Calculated properties

formula; symmetry; case; experimental value; functional; remark; result
CaInLaGa; F-43m; -; -; r2SCAN; -; formation enthalpy -0.57 eV per atom
NaBiHf2O6; R3; -; -; PBEsol; -; bulk modulus 123 GPa
CaAgSI; R-3m; -; -; PET-OMat-S+D3(BJ) (machine-learned potential); -; "modulus of rigidity (Hill average) 15.79 GPa; aggregate Young's modulus Y (VRH) 40.91 GPa; C11 65.55 GPa; C12 27.98 GPa; C13 18.45 GPa; C33 46.04 GPa"
Cs2Au2HfSe3S; P1; on the lattice of Cs2Ag2HfSe3S; -; HSE06; -; calculated direct gap E_g,dir 2.283 eV
YPt3P; I4mm; -; -; PBEsol; without LO-TO splitting; highest-frequency Γ mode without LO–TO splitting 462 cm^-1
CuAlI4; I-4; -; -; WC; doubtful: it includes the strain energy of another functional's geometry; formation enthalpy -0.68 eV per atom
SrSc3Zn2; P4/mmm; -; -; HSE06; -; density of electronic states g(E) within roughly 0.2 eV on either side of the Fermi level 0.916 states/eV per atom
Rb2KTlI4; P2/m; +2.4% uniaxial strain along [100], other dimensions held; -; HSE06; -; calculated direct gap E_g,dir 4.318 eV
AlB2P2As; I-4m2; -; -; r2SCAN-L; -; formation enthalpy -0.25 eV per atom
MgZn5S2Se4; Cm; -1.5% uniaxial strain along [001]; -; TASK; -; calculated direct gap E_g,dir 3.271 eV
K2Bi2O2SSe; P4mm; -; -; r2SCAN+D3(BJ); -; formation enthalpy -0.95 eV per atom
Ti3CoIr2Al6; Cmmm; at 20 GPa; -; HSE06; -; density of electronic states g(E) within roughly 0.4 eV on either side of the Fermi level 0.401 states/eV per atom
silicon(IV) sulfide (SiS2); Pna2_1; -; -; PET-OMat-S+D3(BJ) (machine-learned potential); -; "average lattice thermal conductivity at 300 K 6.539 W/mK; κ_l,avg (300 K, no isotope scattering) 6.606 W/mK"
Co2NiAl; P4/mmm; at 12 GPa; -; PBEsol; without LO-TO splitting; highest-frequency Γ mode without LO–TO splitting 393 cm^-1
Sc6O; P-31m; -; -; PBEsol; -; calculated bandgap energy 0.00 eV
HfTeS4; C2/m; -; -; PET-OMAD-S+D3(BJ) (machine-learned potential); -; bulk modulus 42 GPa
GeSi2; P-3m1; at 1.5 GPa; -; r2SCAN; -; relative volume change -1.615 %
Mn2CoAl; F-43m; +1% uniaxial strain along [001], other dimensions held; -; HSE06; -; calculated bandgap energy 0.00 eV
KAuCl2; P6_3/mmc; -; -; HISS+SOC; -; frequency of the lowest Γ-point optical mode (negative values denote imaginary frequencies) 11.61 cm^-1
magnesium hafnate (MgHfO3); R32; -; -; HSE06+BSE; -; "E_b^exc of the direct-exciton ground state 1.032 eV; lowest dipole-allowed exciton energy 4.502 eV; refractive index at 589 nm including excitonic effects 2.008"
PbSnSSe; R-3m; -; -; PBEsol; without LO-TO splitting; highest-frequency Γ mode without LO–TO splitting 224 cm^-1
SrAlLaIn; P4mm; -; -; HSE06; -; bulk modulus 39 GPa
In2AlGaB2N6; P1; at 4.5 GPa; -; LDA; -; mean atomic volume 10.5 Å³/atom
ZrSn7O16; P1; -; -; MACE-MPA-0 (machine-learned potential); -; formation enthalpy -1.91 eV per atom
SnSi2; P3m1; +3.6% biaxial strain in the (0001) plane; -; HSE06; -; calculated bandgap energy 0.35 eV
TiSi4TaC6; P3m1; -1.2% biaxial strain in the (10-10) plane; -; r2SCAN; doubtful; electrical resistivity at 300 K 186.8 micro-ohm cm
TiNi6Cd; P4/mmm; -; -; N12; -; mean atomic volume 11.9 Å³/atom
double perovskite NaLa2TaO6; -; -; -; r2SCAN; -; mean atomic volume 13.9 Å³/atom
AuAsO2; P2_1/m; +0.8% biaxial strain in the (001) plane; -; r2SCAN; -; mean atomic volume 15.7 Å³/atom
distrontium stannate (Sr2SnO4); P2_1/m; -; Sr2SnO4 (Cmce): optical gap = 4.6 eV (roughly, at an unstated temperature, by optical absorption); DD-r2SCANH; -; calculated bandgap energy 5.73 eV
Li2YAlSeS3; Pm; -; -; PBEsol; -; "frequency of the lowest Γ-point optical mode (negative values denote imaginary frequencies) 82.85 cm^-1; orientationally averaged electronic relative permittivity ε_r,∞ 6.672; directionally averaged long-wavelength refractive index 2.583"
W3Fe; R-3m; -; -; HISS; -; mean atomic volume 15.0 Å³/atom